At the HSE06+D3(BJ) level, Hf4TiS6Se4 [P3m1, #156] (-1% uniaxial strain parallel to [1-100]) shows a calculated direct gap E_g,dir of 0.890 eV, an energy relative to the unstrained structure of 0.955 meV per atom and a uniaxial stress σ (positive in tension) of -1.422 GPa. According to DD-r2SCANH, CsScCdF6 [P312, #149] has a calculated direct gap E_g,dir of 11.11 eV. According to HISS, ZrSe2 [R-3m] has a calculated direct gap E_g,dir of 2.238 eV. When ZrSe2 (P-3m1) is measured, the smallest direct gap is 1.61 eV. At the RS-DDH level, rhombohedral BaTiO3 [R3m, #160] shows a calculated direct gap E_g,dir of 4.227 eV. Measurements on BaTiO3 (tetragonal, P4mm) find a smallest direct gap of 3.05 eV (single crystal, 298 K, from k^2 extrapolation, optical absorption edge). At the rVV10 level, Cu2InGaS4 [I-4] shows a calculated direct gap E_g,dir of 0.350 eV. According to PBEsol+D3(BJ), Ga2Se3 [I4_1md, #109] has a calculated direct gap E_g,dir of 1.726 eV. In experiments on Ga2Se3 (α, sphalerite, F-43m), the smallest direct gap is 2.1 eV. At the MS1 level, Rb3AuI2 [I4/mmm, #139] shows a calculated direct gap E_g,dir of 3.361 eV. At the DD-RSH-CAM level, Al5P4As [I-4m2] (at 1 GPa) shows a calculated direct gap E_g,dir of 2.515 eV. At the LDA level, ScSbS3 [R3c] shows a calculated direct gap E_g,dir of 1.298 eV. According to GW (G0W0@HSE06), CsKH2S2 [Pm, #6] has a calculated direct gap E_g,dir of 5.777 eV. According to HSE06, Ca2HgGe [Fm-3m] (remark: doubtful: the gap is so narrow that the bands may be crossed or inverted) has a calculated direct gap E_g,dir of 0.049 eV. At the r2SCAN level, Li2PtS2 [Cmc2_1, #36] shows a calculated direct gap E_g,dir of 1.830 eV. At the WC level, ScO2 [C2/m] (+3% uniaxial strain along [100]) shows a calculated direct gap E_g,dir of 3.389 eV. According to HSE06, antiperovskite Mg3NBi (pressurized to 10 GPa) has a calculated direct gap E_g,dir of 1.624 eV. According to PBEsol, Pb3ZnSeTe3 [Cm, #8] (using the Cd3ZnSeTe3 cell parameters) has a calculated direct gap E_g,dir of 0.563 eV. According to HSE06, BeO2 [Pa-3, #205] has a calculated direct gap E_g,dir of 7.037 eV.